Simulation summary

Within HSE06@PBE, Cd2STe [P-4m2, #115] is found to have a calculated band gap Eg of 1.16 eV.

Ba2ZrSnO6 [P4/mmm, #123] (-2% [001] uniaxial strain) was studied in DFT-PBE, where its calculated band gap Eg equals 2.61 eV. Measurements on unstrained BaZr0.5Sn0.5O3 (alloy, Pm-3m) find a band gap of 4.2 eV (UV-vis diffuse reflectance at room temperature).

Mn2GaAl2Ge [P4mm, #99] ((001) in-plane biaxial strain of -1.6%) was studied in DFT-PBE, where its atomic volume equals 14.7 Å3/atom.

Within HSEsol, Ga2TeSe [R3m] (at 4 GPa) is found to have a calculated band gap Eg of 0.54 eV. When GaTe0.5Se0.5 (alloy, monoclinic, C2/m) is measured, the band gap is 1.8 eV (nanostructure, photoluminescence).

WCrO6 [P4/mmm, #123] ((001) in-plane biaxial strain of -1%) was studied in WC (remark: doubtful), where its max. atomic spin moment ms equals 0.123 μ_B.

Within DFT-PBE, In2AsSb [P3m1, #156] is found to have an atomic volume of 32.7 Å3/atom.

SnGe7 [Pmm2, #25] ((001) in-plane biaxial strain of -1.6%) was studied in DFT-PBE, where its atomic volume equals 24.8 Å3/atom.

Within PET-OMat-S (machine-learned potential), TaWMo2N4 [P3m1, #156] is found to have an atomic volume of 10.4 Å3/atom.

Within DFT-PBE, a 2D slab of WSSe (ε_biax = +0.75% in plane) is found to have a strain-induced change in total energy of 1.728 meV/atom and an average in-plane stress σ2D (+ tensile, − compressive) of 1.168 N/m.

Within GW (G0W0 from PBE), zincblende zinc sulfide [F-43m, #216] is found to have a calculated band gap Eg of 3.11 eV. As measured, it has a band gap of 3.6 eV (sphalerite).

Within DFT (r2SCAN), AlBN2 [P3m1, #156] ((0001) in-plane biaxial strain of -1.5%) is found to have a lattice parameter a of 2.799 Å, a c lattice constant of 18.75 Å, a ρ_calc of 3.438 g/cm3, an average nearest-neighbour interatomic distance of 1.657 Å, a shortest bond length from N to its first coordination sphere of 1.518 Å and a longest center-to-vertex distance in the N coordination polyhedron of 1.886 Å.

Within WC, Ca2SnO4 (calcium orthostannate) [Pbam, #55] is found to have a calculated band gap Eg of 2.65 eV. Experimentally, it has a band gap of 5.05 eV.

Within DFT-PBE, CuAl2-type chromium diantimonide (antiferromagnetic order between adjacent (110) planes) is found to have a ρ_calc of 7.905 g/cm3 and an average nearest-neighbour interatomic distance of 2.859 Å. Experiment gives CrSb2 (loellingite, Pnnm) a density of 7.24 g/cm³.

Within SevenNet-l3i5 (machine-learned potential), CuBiO2 [P4mm, #99] (remark: without LO-TO splitting) is found to have a highest Γ-point phonon frequency of 346 1/cm.

ScPt3 [Pm-3m, #221] (cell parameters taken from ScGa3) was studied in DFT-PBE, where its DOS near EF (about ±0.2 eV) equals 0.814 states/eV per atom, its average band velocity magnitude at EF equals 3.519 10⁵ m/s, its G_VRH equals 63.37 GPa, its VRH Young's modulus equals 162.3 GPa, its stiffness matrix element C11 equals 189.4 GPa and its stiffness matrix element C12 equals 90.39 GPa.

SnWO5 [Cm, #8] ((001) in-plane biaxial strain of +1.5%) was studied in DFT (r2SCAN), where its lattice parameter a equals 12.71 Å, its unit-cell edge length b equals 7.267 Å, its c lattice constant equals 7.110 Å, its ρ_calc equals 6.982 g/cm3, its average nearest-neighbour interatomic distance equals 1.904 Å and its shortest bond length from Sn to its first coordination sphere equals 1.912 Å.

Within DFT-PBE, Mo4GaTe8 [F-43m, #216] ((001) in-plane biaxial strain of +1%) is found to have a magnetization M of 0.07 μB/atom.

Within hybrid DFT (HSE06), SnZnS2 [R-3m] is found to have a calculated direct band gap of 1.657 eV.

Within MACE-MPA-0 (machine-learned potential), ZrGe2SiO8 [C2, #5] is found to have an atomic volume of 18.1 Å3/atom.

Within MACE-MPA-0 (machine-learned potential), ScGa3O6 [R3, #146] is found to have an atomic volume of 10.8 Å3/atom.

Pb2MgS2Se [P-3m1, #164] was studied in HSE06@PBE, where its calculated direct band gap equals 1.226 eV.

InAl7N8 [P4/mmm, #123] was studied in PET-MAD-S 1.6 (machine-learned potential), where its atomic volume equals 9.0 Å3/atom.

ZrPtSe4 [P2/c, #13] ((100) in-plane biaxial strain of -0.5%) was studied in PBE+D3(BJ) (remark: without LO-TO splitting), where its highest Γ-point phonon frequency equals 260 1/cm.

Within DFT (LDA), GeY2Sb2Te7 [P3m1, #156] (ε_biax = +3% in the (0001) plane, all other strains zero) is found to have a calculated band gap Eg of 0.48 eV.